Q: What does GGA-PBEsol give for Ag₃Zn in Pm3̄m (lattice fixed to that of Ag₃Hg)?
A: The lowest optical phonon at the zone centre (negative if imaginary) is 80.31 cm⁻¹.

Task: estimate the GGA-PBEsol result for CuP₂Ti₆ in P6̄2m.
Answer: density of states within about 0.2 eV of the Fermi level 0.828 states/eV per atom, shear modulus (Hill average) 91.41 GPa, Young's modulus (Hill average) 230.1 GPa, elastic constant C11 287.9 GPa, elastic constant C12 105.8 GPa and elastic constant C13 105.6 GPa

Task: estimate the rev-vdW-DF2 result for O in Pnnm.
Answer: electron effective mass 2.43 electron masses

Q: What does RPA@r2SCAN give for B₂MoV in Amm2?
A: The formation energy is -0.69 eV per atom.

Q: What does HSE06 give for Zr5NbC5 in C2/m (+1.5% uniaxial strain along [001], other dimensions held)?
A: The computed band gap is 0.00 eV.

Q: What does r²SCAN give for C₃HfSiTa₃ in R3m?
A: The lattice constant a is 3.159 Å, the lattice constant c is 35.79 Å, the density is 12.65 g/cm³ and the mean distance to the nearest neighbour is 2.274 Å.

Q: What does MACE-MPA-0 (machine-learned potential) give for CuGe₂RhSr in I4̄m2 (remark: without LO-TO splitting)?
A: The highest zone-center phonon is 189 cm⁻¹.

Q: What does LDA give for ZrSnSi6C4Ge4 in Amm2?
A: The density of states within about 0.4 eV of the Fermi level is 0.283 states/eV per atom.

Q: What does MACE-MPA-0 (machine-learned potential) give for Nb₂NiTa₃ in Cmmm?
A: The volume is 17.0 Å³ per atom.

Q: What does rVV10 give for C10H4Br2N4S4 in P21/c (at 4 GPa)?
A: The volume is 12.7 Å³ per atom.
In the lab, C10H4Br2N4S4 (P21/c) at ambient pressure shows a volume of 15.41 Å³/atom (296 K, diffraction).

Task: estimate the PBEsol+D3(BJ) result for Ba₂O₃Zn in Immm.
Answer: electron effective mass 0.54 electron masses

Q: What does r2SCAN-L give for Re₄Ta₂W in C2/m?
A: The density of states within about 0.2 eV of the Fermi level is 0.686 states/eV per atom.

Task: estimate the MACE-MPA-0 (machine-learned potential) result for BaGa₅Ru₂ in Immm.
Answer: volume 20.8 Å³ per atom

Q: What does WC give for RuYZn₄ in F4̄3m?
A: The density of states within about 0.2 eV of the Fermi level is 0.622 states/eV per atom.

Q: What does SOGGA give for Ti2Pt3 in Cmcm?
A: The computed band gap is 0.00 eV.

Task: estimate the optB86b-vdW result for CoHfSi in R3̄m.
Answer: density of states within about 0.2 eV of the Fermi level 0.387 states/eV per atom